First-principles data

Q: What does PET-OMat-S (machine-learned potential) give for WVN2 in P-3m1, no. 164?
A: The bulk modulus is 350 GPa.

In experiments on Cr2MgO4 (normal spinel, Fd-3m), the bulk modulus is 182.5 GPa (literature compression study).
Task: estimate the GGA-PBEsol result for Cr2MgO4 in I4_1/amd, no. 141.
Answer: bulk modulus 180 GPa

Task: estimate the GGA-PBEsol result for MgCl2 in Pnnm, no. 58.
Answer: bulk modulus 37 GPa

Task: estimate the MACE-MPA-0 (machine-learned potential) result for Ba4HfSnZr2O12 in P4/mmm.
Answer: bulk modulus 147 GPa

Q: What does PET-OMAD-S (machine-learned potential) give for GaInNSb in P3m1, no. 156?
A: The bulk modulus is 68 GPa.

Task: estimate the PET-OMat-S (machine-learned potential) result for CsCl-type ZrRu (using the CuZr cell parameters).
Answer: bulk modulus 184 GPa

Q: What does MACE-MPA-0 (machine-learned potential) give for Be3CoO4 in Amm2 (remark: not the ground state)?
A: The bulk modulus is 158 GPa.

Q: What does PET-OMAD-S (machine-learned potential) give for PbC3 in P-4m2, no. 115 (using the GeC3 cell parameters)?
A: The bulk modulus is 469 GPa.

Task: estimate the SevenNet-0 (machine-learned potential) result for PbHfSr2O6 in P4/mmm, no. 123.
Answer: bulk modulus 131 GPa

Q: What does PET-OMat-S (machine-learned potential) give for RhNaGe3 in I4mm, no. 107?
A: The bulk modulus is 70 GPa.

Q: What does MACE-MPA-0 (machine-learned potential) give for Ga6SbBi5 in Pmm2, no. 25?
A: The bulk modulus is 45 GPa.

Task: estimate the PET-OMat-S (machine-learned potential) result for NbBiO4 in Cmmm, no. 65.
Answer: bulk modulus 149 GPa

In experiments on GeTe (R3m), the bulk modulus is 36.7 GPa (resonant ultrasound spectroscopy at room temperature).
Task: estimate the GGA-PBEsol result for alpha-GeTe in R3m.
Answer: bulk modulus 45 GPa

Task: estimate the GGA-PBEsol result for Al2GaAs3 in P3m1, no. 156.
Answer: bulk modulus 71 GPa

Task: estimate the PET-MAD-S 1.6 (machine-learned potential) result for Lu4Sb3P in Pm-3m, no. 221.
Answer: bulk modulus 72 GPa

Task: estimate the PW91 result for ScH2F in P4/mmm, no. 123 (using the InH2F cell parameters).
Answer: bulk modulus 46 GPa

Q: What does GGA-PBEsol give for rock-salt ScAs?
A: The bulk modulus is 93 GPa.

Q: What does GGA-PBE give for AlGaN2 in P3m1, no. 156?
A: The bulk modulus is 183 GPa.

Q: What does optB88-vdW give for CuLiIBr in P3m1, no. 156?
A: The bulk modulus is 26 GPa.

Q: What does MACE-MPA-0 (machine-learned potential) give for VBa2SbO6 in P4/mmm, no. 123?
A: The bulk modulus is 129 GPa.

In the lab, InSb (F-43m) shows a bulk modulus of 46.5 GPa (zincblende, ultrasonic).
Q: What does r2SCAN+rVV10 give for InSb-I?
A: The bulk modulus is 45 GPa.

Task: estimate the PET-OMat-S (machine-learned potential) result for Cu2OS in R-3m, no. 166.
Answer: bulk modulus 132 GPa

Task: estimate the PET-OMat-S+D3(BJ) (machine-learned potential) result for As2SeTe2 in R-3m, no. 166.
Answer: bulk modulus 45 GPa

Task: estimate the EAM (force field) result for Cu4Ni in R-3m, no. 166.
Answer: bulk modulus 135 GPa